According to rev-vdW-DF2, ZnFeTe2 (P-4m2, No. 115) (under uniaxial strain of +1.2% in the [110] direction) has a theoretical E_g of 0.00 eV.
According to PBEsol, SrGeCO (P3m1) (on the lattice of SrSnCO) (remark: without LO-TO splitting) has a highest optical phonon frequency at Γ of 483 cm-1.
According to HSE06, NbFePb2O6 (Fm-3m, No. 225) (FM) has a total magnetic moment per atom of 0.10 μB/atom.
According to PBE, Ti2SrBaO6 (Fm-3m, No. 225) has a theoretical smallest direct gap of 1.793 eV. As measured, Ti2SrBaO6 (alloy, Pm-3m) has a smallest direct gap of 3.96 eV (film, optical transmittance).
According to SevenNet-l3i5+D3(BJ) (machine-learned potential), TiSiO4 (F-43m, No. 216) (remark: without LO-TO splitting) has a highest optical phonon frequency at Γ of 1044 cm-1.
At the LDA (VWN) level, Sc6HgAlC2 (P4/mmm) shows a density of states N(E) averaged over approximately E_F ± 0.2 eV of 0.768 states/eV per atom.
At the Stillinger-Weber (force field) level, Cd3ZnSe4 (Pm) (+1.6% uniaxial strain along [100]) shows a strain-induced change in total energy of 1.902 meV atom⁻¹ and a uniaxial stress σ (positive in tension) of 1.435 GPa.
According to MACE-MPA-0 (machine-learned potential), Zr2PbBaO6 (Cmmm, No. 65) has a G_VRH of 78.13 GPa, a Hill-averaged Young's modulus of 199.3 GPa, an energy relative to the Amm2 phase of 9.12 meV atom⁻¹, a Poisson's ratio from the Hill-averaged bulk and shear moduli of 0.276, a longitudinal sound velocity v_l (polycrystalline) of 6.061 km/s and a v_t (polycrystal) of 3.374 km/s.